DFT results

cubic SrF2 (Fm-3m)
functional: r2SCAN meta-GGA
volume: 16 Å3/atom
expt.: volume = 16.26 Å³/atom (diffraction)

NaCl-type YBi
functional: DFT (PBE)
volume: 32 Å3/atom

LiAg2Al (Pm-3m)
functional: DFT (PBE)
volume: 16 Å3/atom
expt.: LiAg2Al (Fm-3m): volume = 15.74 Å³/atom (diffraction)

WCu (P4/nmm)
functional: DFT (PBEsol)
volume: 14 Å3/atom

cubic double perovskite Cs2AgInBr6, at 1.5 GPa
functional: DFT (PBEsol)
volume: 31 Å3/atom

PdCu7In4 (P-3m1)
functional: PET-OMAD-S (machine-learned potential)
volume: 15 Å3/atom

Sr2NbZrO6 (P4/mmm), at 15 GPa
functional: AM05
volume: 13 Å3/atom

NiCu (P-6m2)
functional: DFT (PBEsol)
volume: 11 Å3/atom

Ge3Si3N8 (Pm), +2% biaxial strain in the (010) plane
functional: PET-OMat-S (machine-learned potential)
volume: 12 Å3/atom

4H-SnS2
functional: DFT-LDA
volume: 22 Å3/atom

Ge (P43212)
functional: r²SCAN+rVV10
volume: 21 Å3/atom
expt.: volume = 20.45 Å³/atom (diffraction)

PbAs2O6 (P-31m), at 2.5 GPa
functional: DFT (PBEsol)
volume: 12 Å3/atom

MgCo6Ge6 (P6/mmm), +3.6% uniaxial strain along [11-20]
functional: DFT (PBEsol)
volume: 13 Å3/atom
expt.: unstrained MgCo6Ge6 (P6/mmm): volume = 13.27 Å³/atom (diffraction)

AlV2O4 (Fd-3m), started as Fd-3m
functional: r²SCAN+rVV10
volume: 10 Å3/atom
expt.: volume = 9.82 Å³/atom (diffraction)

Li2PBiO6 (R3)
functional: r²SCAN+rVV10
volume: 10 Å3/atom

Ga4P3As (Cm)
functional: GFN1-xTB (tight binding)
volume: 23 Å3/atom